Simulation summary

At the HSE06 level, ThPtGe (F-43m) shows a calculated energy band gap of 0.87 eV.
According to r2SCAN, PtGa4 (P4/mmm) has a ΔE<sub>f</sub> of -0.33 eV/atom.
At the the Bethe-Salpeter equation (on r2SCAN's bands) level, monoclinic Cs<sub>2</sub>S<sub>2</sub>O<sub>5</sub> (P2<sub>1</sub>/m) shows a BSE-calculated electron–hole binding energy of the lowest-lying spin-singlet exciton of 1.801 eV, a splitting between the lowest singlet and the lowest bright exciton of 59 meV, a splitting between the lowest singlet and the first non-dark singlet of 59 meV, a total oscillator strength per unit volume of the lowest-energy bright exciton of 1.05 per nm³, a f<sub>osc</sub> (first bright exciton, optimal polarization) of 3.2 per nm³ and an E(S<sub>1</sub>) − E(T<sub>1</sub>) of 1527.9 meV.
At the phonons alone in PBEsol, with the spins held in order, at 300 K level, C15 Fe<sub>2</sub>Zr shows an intrinsic (phonon-limited) resistivity ρ at 300 K of 25.84 μΩ·cm and a mean free path of conduction electrons at 300 K limited by lattice vibrations alone of 5.8 nm.
According to r2SCAN, Cu6P2S (P-3m1) has a V/N of 13.7 Å3/atom.
At the r2SCAN+rVV10 level, RbZnPO4 (P21) shows a V/N of 14.9 Å3/atom.
According to anisotropic Eliashberg theory in PBEsol, rhombohedral Sn<sub>2</sub>LiSb<sub>2</sub> (R-3m) has a T<sub>c</sub> obtained by solving the anisotropic Eliashberg equations of 1.9 K.
At the HSE06, on the structure from r2SCAN, of the electrons alone, at long wavelengths level, rhombohedral PbCdC<sub>2</sub>O<sub>6</sub> (R-3) shows a HSE06 birefringence of 0.214 and a refractive index n (HSE06) of 1.808.
According to r2SCAN+rVV10, ErSCl (Pmmn) (remark: without LO-TO splitting) has a maximum zone-center phonon frequency (no LO-TO splitting) of 323 cm-1.
According to mBJ, triclinic Sc<sub>8</sub>O<sub>11</sub> (P-1) has a calculated difference between the lowest direct gap and the fundamental band gap in mBJ of 0.00 eV.
According to r2SCAN, from the optical spectrum, SrPd2Si2 (I4/mmm) has a plasma frequency of the conduction electrons of 5.40 eV.
According to HSE06, trigonal YHI<sub>2</sub> (P3m1) has a calculated energy band gap of 2.41 eV.
According to HSE06, tetragonal ZnLi<sub>2</sub>O<sub>2</sub> (P-4m2) has a V/N of 9.5 Å3/atom.
At the r2SCAN level, cubic YB<sub>6</sub> (Pm-3m) shows a density of 3.73 g/cm3, an E<sub>compound</sub> − E<sub>competing</sub> phases of 13 meV per atom, a cohesive energy per atom of 6.36 eV/atom and an electronic density of states at the Fermi level N(E<sub>F</sub>) of 0.11 per eV per atom. Measurements on YB6 (Pm-3m) find a density of 3.64 g/cm³ (CaB6 type, prepared by boron carbide method).
At the r2SCAN with spin-orbit coupling, by independent particles and with the shift to HSE06's gap level, InGa2Se3 (Cm) (gap: HSE06, wavelength: 589, thickness: 500) (remark: rough) shows an absorption coefficient α at λ = 589 nm (SOC included) of 0.70 per μm.
According to the Bethe-Salpeter equation (on r2SCAN's bands, from G0W0's gap), monoclinic V<sub>2</sub>AgKO<sub>6</sub> (C2/c) has a calculated optical gap (first bright exciton, based on the G₀W₀ band gap) of 2.70 eV.
At the r2SCAN+rVV10 level, tetragonal RaLiCl<sub>3</sub> (P4/mbm) shows a density of 4.79 g/cm3 and a cohesive energy per atom of 4.07 eV/atom.
At the GW (G₀W₀@r2SCAN) level, tetragonal Rb<sub>2</sub>CsOBr (P4/mmm) shows a calculated energy band gap of 2.10 eV.
According to r2SCAN+rVV10, orthorhombic IrMoB<sub>2</sub> (Imm2) has a net magnetization of 0.00 μB/atom.
According to r2SCAN, CaGaSi (P-6m2) has a solar absorptivity of a planar surface of 54 %, a quasi-static Q<sub>LSPR</sub> (−ε<sub>1</sub>/ε<sub>2</sub>) at 532 nm of 0.00, an optical reflectivity at a wavelength of 532 nm of 39 % and a light transmittance τ<sub>v</sub> of a layer of thickness 10 nm under daylight illumination of 43 %.
At the r2SCAN level, orthorhombic Cu<sub>2</sub>Y (Imma) shows a ΔE<sub>f</sub> of -0.24 eV/atom.
At the r2SCAN level, orthorhombic AgTbTe<sub>2</sub> (P2<sub>1</sub>2<sub>1</sub>2<sub>1</sub>) (remark: 4f moments left out) shows a net magnetization of 0.00 μB/atom.
At the r2SCAN level, monoclinic LaPO<sub>4</sub> (P2<sub>1</sub>/c) (remark: without LO-TO splitting) shows a maximum zone-center phonon frequency (no LO-TO splitting) of 1085 cm-1. Measurements on it find a highest zone-centre phonon of 1092 cm⁻¹ (powder, 295 K, infrared absorption).
At the HSE06 level, rhombohedral VThN<sub>3</sub> (R3c) shows a calculated energy band gap of 2.01 eV.